Computed values

Crystal  Symmetry  Case  Method  Remark  Result  lab value
BaMgSeTe  R3m  -  GLLB-SC  -  mean electron effective mass 0.42 m_e  -
Na2ZnGe  Cmcm  +2.4% shear strain between [010] and [100]  r²SCAN  doubtful  density of states within about 0.2 eV of the Fermi level 0.062 states/eV per atom  -
WSn<sub>3</sub>S<sub>7</sub>Se  P3m1, no. 156  -  rev-vdW-DF2  -  volume 22 Å³/atom  -
RuCoPtCu  P4mm, no. 99  -  GGA-PBEsol  -  volume 13 Å³/atom  -
AgCu2In  F-43m  at 4 GPa  r²SCAN  -  volume 15 Å³/atom  -
Pb2ZrTiO6  I4mm  -  SevenNet-0 (machine-learned potential)  -  volume 14 Å³/atom  -
B2 CoSi  -  -  GGA-PBEsol  -  volume 10 Å³/atom  -
ordered AlP<sub>0.75</sub>As<sub>0.25</sub>  Pm, no. 6  (100) biaxial strain, ε = +0.75%  GGA-PBEsol  -  longest distance from Al to its first shell of neighbours 2.464 Å; strain normal to the (100) plane -0.520 %  -
Ta<sub>2</sub>W<sub>2</sub>GeSi<sub>7</sub>  Imm2, no. 44  -  PET-OMat-S (machine-learned potential)  without LO-TO splitting  highest zone-center phonon frequency 378 cm-1  -
ordered GaTe<sub>0.5</sub>Se<sub>0.5</sub>  R3m, no. 160  -  LDA  doubtful: the gap is so narrow that the bands may be inverted  hole mass (harmonic mean over directions) 0.155 m_e  -
W<sub>2</sub>Nb<sub>2</sub>GeSi<sub>7</sub>  Pm, no. 6  -  GGA-PBE  -  volume 14 Å³/atom  -
1T-TaSe<sub>2</sub>  -  (0001) biaxial strain, ε = +1%  rev-vdW-DF2  without LO-TO splitting  highest zone-center phonon frequency 257 cm-1  -
Al<sub>2</sub>B<sub>4</sub>N<sub>5</sub>P  Cm, no. 8  -  r²SCAN+rVV10  -  density of states within about 0.4 eV of the Fermi level 0.080 states/eV per atom  -
tetragonal LaVO<sub>4</sub>  I4<sub>1</sub>/amd, no. 141  -  PBE+U  -  volume 16 Å³/atom  LaVO4 (P21/c): volume = 13.90 Å³/atom (293 K, diffraction)
Ni<sub>2</sub>Cu<sub>3</sub>  C2/m, no. 12  under biaxial strain of +2% in the (001) plane, other dimensions fixed  GGA-PBE  doubtful  density of states within about 0.2 eV of the Fermi level 0.798 states/eV per atom  -
Y2Sc2AlN5  C2/m  -  GGA-PBE  -  volume 12 Å³/atom  -